Computed values

[GW (G0W0@PBEsol)] hexagonal Li₃P [P6₃/mmc], at 9 GPa: calculated band gap = 1.17 eV
[r²SCAN] CsRbThGeS4 [P2/m] (remark: without LO-TO splitting): top optical phonon = 301 cm-1
[r²SCAN] Au₃In₂Sn [R32]: resistivity times mean free path, ρλ (along c) = 8.369 10⁻¹⁶ Ω m²
[GGA-PBEsol] Sr₂CaMgO₄ [I4̄m2]: mean electronic relative permittivity = 3.845, long-wavelength refractive index (mean over directions) = 1.961, birefringence (extraordinary less ordinary index) = -0.021
[HSE12s] Ag2HgGeS3Se [Cm]: calculated band gap = 1.20 eV
[r²SCAN] Rb₂Au₂SeS₃ [Amm2]: volume = 27.6 Å³/atom
[r²SCAN] Sr₆ZrSe₈ [Fm3̄m]: density = 4.362 g/cm³, mean distance to the nearest neighbour = 2.936 Å, lattice constant a = 12.39 Å, mean distance from the Sr site to its 6 nearest neighbours = 3.110 Å
[rSCAN] WC-type ZrTe, +2.4% biaxial strain in the (10-10) plane: volume = 24.8 Å³/atom; vs measured: unstrained ZrTe (P-6m2): volume = 23.63 Å³/atom (diffraction)